Compound, Symmetry, Case, Functional, Remark, Result, experiment
YSBr, Pmmn, -, HISS, -, computed band gap 4.35 eV, -
Y2Co2In, Immm, on the lattice of Y2Ir2In, HISS, -, computed band gap 0.00 eV, -
YSc3Pd4, P4/mmm, -, AM05, doubtful: it includes the strain energy of another functional's geometry, formation energy from the elements -0.85 eV per atom, -
TaWNb2S8, P3m1, -, HSE06+D3(BJ), -, density of states N(E) averaged over approximately EF ± 0.4 eV 0.433 states/eV per atom, -
Ti3Cu2, I4/mmm, -, DFT (PBEsol), without LO-TO splitting, highest-frequency Γ mode without LO–TO splitting 298 1/cm, -
ordered AgIn0.5Ga0.5Te2, I-4, at 8 GPa, HSEsol, -, computed band gap 1.53 eV, "AgIn0.5Ga0.5Te2 (alloy, I-42d): band gap = 1.14 eV (film, optical absorption)"
Ba4P2O, Cmce, -0.5% biaxial strain in the (001) plane, PET-MAD-S 1.6 (machine-learned potential), -, ΔE vs. the undeformed cell 0.276 meV atom⁻¹; half-trace of the in-plane stress tensor (compression negative) -0.290 GPa, -
NbWSe4, P2/m, -, r2SCAN+rVV10, -, lowest ω_opt(Γ) (< 0 if imaginary) 22.12 1/cm, -
HfSeTe, P3m1, +3% biaxial strain in the (0001) plane, rVV10, without LO-TO splitting, highest-frequency Γ mode without LO–TO splitting 178 1/cm, -
CsK2Cl3, P-3m1, -, HSE06+BSE, -, n(589 nm) with excitonic effects 1.714, -
AlGa3CO4, Cc, -, HISS, doubtful: it includes the strain energy of another functional's geometry, mixing energy relative to Al4CO4 and Ga4CO4 in the Cmc21 structure 3.252 meV atom⁻¹, -
CuAgGa2Se2Te2, P1, -, HSE06 hybrid DFT, -, computed band gap 1.22 eV, -